Simulation summary

Crystal  Space group  System  Functional  Remark  Result  measured
3R-molybdenum disulphide  -  +2.25% shear deformation between [0001] and [11-20]  PBE+D3(BJ)  -  mean nearest-neighbor separation 2.398 angstrom; minimum distance from Mo to its nearest neighbors 2.397 angstrom; maximum first-shell Mo–neighbour separation r_max 2.402 angstrom  -
rhombohedral bismuth(III) telluride  R-3m, #166  ε_biax = -1% in the (0001) plane  PBE+D3(BJ)  -  atomic volume 33.1 Å³/atom  unstrained Bi2Te3 (R-3m): volume = 33.95 Å³/atom (diffraction)
B19 IrW  -  -  r²SCAN  -  calculated energy gap 0.00 eV  -
trigonal titania  P3121, #152  uniaxial [1-100] strain of +1.6%  GFN1-xTB (tight binding)  doubtful  elastic strain energy 0.642 meV per atom; uniaxial tensile stress (negative in compression) 0.769 GPa  -